Computed values

We ran r²SCAN on Pb₇C₂ [P2₁/m] and found that its V/N is 26.0 Å³/atom.
When Pb₂IrO₄ [P4₂/mbc] is calculated with r²SCAN, the V/N is 16.6 Å³/atom.
We ran r²SCAN on Ti₃W₄B₈ [Immm] and found that its V/N is 10.0 Å³/atom.
We ran r²SCAN on V₃O₇ (trivanadium heptoxide) [I4/mmm] and found that its V/N is 11.6 Å³/atom.
When RuWO4N [C2/c] is calculated with r2SCAN+rVV10, the V/N is 11.0 Å³/atom.
When Y₄CoSi₂ [P3̄] is calculated with r²SCAN, the V/N is 23.2 Å³/atom.
We ran r²SCAN on D024 ZrPt₃ [P6₃/mmc] and found that its V/N is 16.3 Å³/atom. Measurements on ZrPt3 (Pm-3m) find a volume of 15.88 Å³/atom (diffraction).
When TaRu₁₆Si₁₅ [P4/mmm] is calculated with r²SCAN, the V/N is 12.6 Å³/atom.
We ran r²SCAN on half-Heusler TiIrSb [F4̄3m] and found that its V/N is 19.3 Å³/atom.
When BiScSe3 [R3m] is calculated with r2SCAN+rVV10, the V/N is 26.4 Å³/atom.
When ZrNb₂O₅ [R3̄] is calculated with r2SCAN+rVV10, the V/N is 13.5 Å³/atom.
When Hf3S5 [R-3m] is calculated with r2SCAN+rVV10, the V/N is 20.7 Å³/atom.